DFT results

Q: What does r2SCAN give for Cs4GaAlBi4 in P2_1/m?
A: The energy above competing phases is 2 meV/atom.

Task: estimate the r2SCAN result for the ZrNiGe half-Heusler(210) surface (non-spin-polarized) (remark: may be polar).
Answer: surface energy 2.36 J/m2

Q: What does HSE06 give for CsTbO2 in P6_3/mmc (remark: 4f levels left out)?
A: The calculated least direct gap is 4.44 eV.

Task: estimate the r2SCAN result for Ni2Pd3 in I4/mmm.
Answer: net magnetic moment 0.58 μB/atom

Task: estimate the r²SCAN0 result for La2W3O12 in Pbcn.
Answer: formation energy -2.79 eV/atom
When La2W3O12 (C2/c) is measured, the formation enthalpy is -4540 kJ/mol, or -2.768 eV/atom.

Q: What does Boltzmann equation in the hybrid HSE06 give for Ta2TeO8 in P2_1/c (temperature: 300)?
A: The mean lattice thermal conductivity at 300 K by the Boltzmann equation in HSE06 is 12.75 W/(m K), the lattice thermal conductivity in HSE06 at 300 K in the worst direction is 8.20 W/(m K), the ratio of the best direction's lattice thermal conductivity to the worst's at 300 K by the Boltzmann equation in HSE06 is 2.05, the mean width of the phonons, as a share of their frequency, at 300 K by the Boltzmann equation in HSE06 is 1.38 % and the share of the lattice thermal conductivity that is tunnelling between modes at 300 K by the Boltzmann equation in HSE06 is 3.84 %.

Task: estimate the r2SCAN result for K7BaHfNb7O24 in R3m.
Answer: electronic permittivity 4.77, lowest optical vibration at Γ 95 cm⁻¹, highest vibration at Γ, with the longitudinal shift 890 cm⁻¹ and mean frequency of the polar vibrations 219 cm⁻¹

Task: estimate the r²SCAN with the coupling to phonons result for Zn3GaAl5 in P3m1.
Answer: Sommerfeld coefficient γ in r2SCAN 9.37 mJ/(mol K²)

Q: What does PBEsol give for Zr3NbN4 in Pm-3m?
A: The phonon-limited resistivity at 300 K along the best direction is 20.48 μΩ cm, the ratio of the highest to the lowest resistivity by direction is 1.00, the phonon-limited resistivity at 77 K by Ziman's formula is 3.18 μΩ cm, the rise of the phonon-limited resistivity with temperature at 300 K is 0.384 % per K, the Drude lifetime of the electrons at 300 K is 3.1 fs and the plasma energy in PBEsol is 8.84 eV.

Q: What does r²SCAN+rVV10 give for YAsO3 in Pna2_1?
A: The volume is 13.6 Å³/atom.

Task: estimate the r²SCAN+rVV10 result for BiInO3 in R3c.
Answer: calculated band gap 3.47 eV

Q: What does HSEsol give for ZnSb2Se in R3m?
A: The net magnetic moment is 0.00 μB/atom.

Task: estimate the r2SCAN result for the (010) surface of V2BeSi3 in C2221.
Answer: surface energy 2.50 J/m2

Task: estimate the Meep, on r²SCAN result for FeNi2B3 in Cmcm (gap: HSE06, wavelength: 193, period: 100, width: 30, height: 150).
Answer: wire-grid extinction ratio at 193 nm 27.8 dB and wire-grid transmittance at 193 nm 28 %

Task: estimate the r2SCAN result for the BiAsO3(001) surface in Cc (remark: may be polar).
Answer: surface energy 0.53 J/m2

Q: What does HSE06 give for Zn2PdO3 in Immm (carriers: electrons)?
A: The limited density-of-states mass of the electrons in HSE06 is 0.69 mₑ.

Q: What does r²SCAN+rVV10 give for LuHfPO2 in P3m1?
A: The volume is 14.6 Å³/atom.

Task: estimate the Boltzmann equation in r²SCAN+U, with Mn's mass set to 27 result for Mn2SiO4 in Fd-3m (temperature: 300, mass of: Mn, mass: 27.0).
Answer: mean width of the phonons, as a share of their frequency, at 300 K by the Boltzmann equation in r2SCAN+U, with one element's mass changed 1.88 %, share of the lattice thermal conductivity that is tunnelling between modes at 300 K by the Boltzmann equation in r2SCAN+U, with one element's mass changed 7.29 %, share of the heat-carrying phonons' scattering that is by four-phonon collisions at 300 K by the Boltzmann equation in r2SCAN+U, with one element's mass changed 7.1 % and free path beyond which half of the heat is carried at 300 K by the Boltzmann equation in r2SCAN+U, with one element's mass changed 22.6 nm

Q: What does Meep, on r²SCAN with the gap of HSE06 give for BiIr2SbSe2 in P2_1?
A: The wire-grid extinction ratio at 365 nm is 56.5 dB and the wire-grid transmittance at 365 nm is 59 %.

Q: What does HSE06 give for Ti2TeO6 in Pbcn?
A: The electronic permittivity is 5.35, the lowest optical vibration at Γ is 44 cm⁻¹ and the highest vibration at Γ, with the longitudinal shift is 885 cm⁻¹.

Task: estimate the r²SCAN+U result for Cr4Ti5GeO18 in P1.
Answer: shear modulus 105 GPa and Young's modulus 270 GPa

Q: What does r2SCAN give for the K3InP2(411) surface in Ibam?
A: The surface energy is 0.33 J/m2.

Task: estimate the HSE06 result for Zn2Be3Si5N10 in Pc.
Answer: volume 9.1 Å³/atom

Q: What does r2SCAN give for ZnSc12N13 in I4/m?
A: The volume is 11.3 Å³/atom.

Q: What does r2SCAN give for TiMo3N4 in P-6m2?
A: The shear modulus is 221 GPa and the Young's modulus is 550 GPa.

Task: estimate the SCAN result for rutile VO2.
Answer: volume 9.7 Å³/atom
In experiments on it, the volume is 9.77 Å³/atom (diffraction).

Task: estimate the HSE06 result for ReTeSe in F-43m.
Answer: calculated least direct gap 1.12 eV

Task: estimate the r2SCAN result for BaS8 in C2.
Answer: formation energy -0.52 eV/atom

Q: What does r²SCAN+rVV10 give for MgSiTe5 in I-4?
A: The formation energy is -0.30 eV/atom.

Task: estimate the r2SCAN result for YAg3S3 in R-3.
Answer: calculated band gap 1.71 eV

Task: estimate the HSE06 result for PbGeTe2 in R3m.
Answer: calculated band gap 1.11 eV

Q: What does strained cells' stresses (r²SCAN) give for AgZn2GaTe4 in I-42m (temperature: 600, bands: hse06, carriers: holes, doping: 19)?
A: The longitudinal modulus, as AMSET was given it is 77 GPa.